- Pd9Ga2Sn in P4/mmm: r2SCAN volume 15.1 Å³ per atom
- monoclinic cesium silver gold oxide Cs4AgAuO in P21/m: r2SCAN volume 45.3 Å³ per atom
- rhombohedral lithium magnesium lead antimonide Li3Mg5PbSb3 in R3m: r²SCAN+rVV10 volume 24.7 Å³ per atom
- monoclinic Ba-Sr compound Ba3Sr in P2/m: r2SCAN volume 63.6 Å³ per atom
- Rb4IO5 in I4: r2SCAN volume 20.4 Å³ per atom
- orthorhombic AgTl2BrCl2 in Cmcm: r²SCAN+rVV10 volume 31.4 Å³ per atom
- monoclinic WCs2Cl4F2 in C2/m: r²SCAN+U+rVV10 volume 26.4 Å³ per atom
- orthorhombic Ni-Ru-Ir compound NiRuIr2 in Pmmm: r2SCAN volume 13.2 Å³ per atom
- trigonal CaSiTeO6 in P-31c: r2SCAN volume 11.8 Å³ per atom
- orthorhombic MgWO4 (magnesium tungstate) in Pbcn: r2SCAN volume 11.2 Å³ per atom [experiment: MgWO4 (P2/c): volume = 10.98 Å³/atom (diffraction)]
- orthorhombic Zr-Rh-Al compound Zr2RhAl in Amm2: r2SCAN volume 19.0 Å³ per atom
- tetragonal strontium platinum gallium germanide SrPtGaGe2 in I-4m2: r2SCAN volume 20.2 Å³ per atom
- tetragonal Sr-Ca-La-Co compound SrCaLa2Co in P4/mmm: r2SCAN volume 36.2 Å³ per atom
- orthorhombic strontium nickel phosphide SrNiP2 in Cmcm: r2SCAN volume 17.5 Å³ per atom
- orthorhombic NiLiAsO4 in Imma: r²SCAN+U volume 9.6 Å³ per atom
- monoclinic lutetium nickel fluoride LuNiF6 in C2/m: r²SCAN+U volume 14.5 Å³ per atom
- monoclinic potassium lead uranium telluride K2PbUTe4 in P2/m: r²SCAN+rVV10 volume 36.8 Å³ per atom
- tetragonal Hf-Rh-Ir-Ga compound HfRhIrGa in I-4m2: r2SCAN volume 15.4 Å³ per atom
- Ag2Si2O5 in Pbcn: r2SCAN volume 14.0 Å³ per atom
- orthorhombic Cu-Ga compound CuGa4 in Cmcm: r2SCAN volume 17.0 Å³ per atom
- tetragonal Y-In-Sn compound YIn2Sn in P4/mmm: r2SCAN volume 25.1 Å³ per atom
- tetragonal Cs2SeCl2F4 in I4/mmm: r²SCAN+rVV10 volume 22.4 Å³ per atom
- monoclinic Rb2H6TeO10S in P21/c: r2SCAN volume 12.4 Å³ per atom
- rhombohedral HfNCl (hafnium nitride chloride) in R-3m: r²SCAN+rVV10 volume 16.9 Å³ per atom